First-principles data

Ru [Fm-3m]; DFT (LDA); volume: 13.1 A^3/atom; vs expt.: Ru (P63/mmc): volume 13.57 Å³/atom (diffraction)
Sr2ZrSnO6 [#123], 2.5 GPa; DFT-PBEsol; unit-cell parameter a: 5.753 Å; lattice parameter c: 4.097 Å; ρ_calc: 5.894 g/cm^3; average distance from each atom to its closest neighbor: 2.200 Å; mean distance between the zirconium site and the 6 closest atoms: 2.047 Å
TiVO3 [#148]; DFT-PBE (remark: not the ground state); volume: 10.3 A^3/atom
TiBiAl2O6 [#146], at the lattice parameters of TiBiFe2O6; HSEsol; maximum atom-resolved spin moment: 0.905 μB
InY6Li [#187], at the lattice parameters of CaY6Li; PET-MAD-S 1.6 (machine-learned potential); modulus of rigidity (Hill average): 15.74 GPa; Young's modulus (Voigt–Reuss–Hill average): 39.78 GPa; single-crystal elastic constant C11: 53.69 GPa; single-crystal elastic constant C12: 18.97 GPa; single-crystal elastic constant C13: 13.07 GPa; single-crystal elastic constant C33: 54.79 GPa
La2ScAlO6 [R-3], +1% biaxial strain in the (0001) plane; DFT-PBEsol; directionally averaged hole effective mass (harmonic mean): 0.982 m0; strain energy E_s: 2.571 meV/atom; mean in-plane normal stress in the tension-positive convention: 3.685 GPa
orthorhombic PVO4 [#63], uniaxial strain ε = -3.6% along [100]; DFT-r2SCAN (remark: not the ground state); maximum atom-resolved spin moment: 1.888 μB; vs expt.: PVO4 (Cmcm): ordered moment 0.8 μB (for V, at 2 K, by neutron diffraction, on a powder)
NaInTe2 [#140]; DFT-PBEsol; volume: 30.1 A^3/atom; vs expt.: volume 31.53 Å³/atom (diffraction)
In5BN4P2 [P3m1]; SevenNet-0+D3(BJ) (machine-learned potential); volume: 16.6 A^3/atom
AgCuSn [#139]; DFT-PBE; unit-cell parameter a: 4.227 Å; lattice parameter c: 12.78 Å; ρ_calc: 8.438 g/cm^3; average distance from each atom to its closest neighbor: 2.743 Å; shortest bond length from Sn to its first coordination sphere: 2.804 Å; largest Sn–ligand distance in the first coordination shell: 2.992 Å
cubic trisilicon tetranitride; PET-MAD-S 1.6 (machine-learned potential); energy relative to the I-43d phase: 67.90 meV/atom
Pb2SnTiS6 [#25]; rVV10; unit-cell parameter a: 4.528 Å; lattice parameter b: 9.730 Å; lattice parameter c: 5.953 Å; ρ_calc: 4.896 g/cm^3; average distance from each atom to its closest neighbor: 2.482 Å; minimum distance from Pb to any other atom: 2.913 Å
olivine-type lithium manganese arsenate, uniaxially strained by +1% along [001], zero transverse strain; DFT-PBE (remark: not the ground state); directionally averaged hole effective mass (harmonic mean): 2.202 m0; maximum atom-resolved spin moment: 4.142 μB; strain energy E_s: 0.533 meV/atom; tension-positive uniaxial stress: 1.477 GPa
TiAlP2 [#115]; DFT-PBE; volume: 21.5 A^3/atom
Na2SrSnS4 [#121]; DFT-r2SCAN; formation energy: -1.35 eV atom⁻¹
ordered Ga0.5Al0.5N [#8], (100) in-plane biaxial strain of -1%; rev-vdW-DF2; calculated band gap: 3.00 eV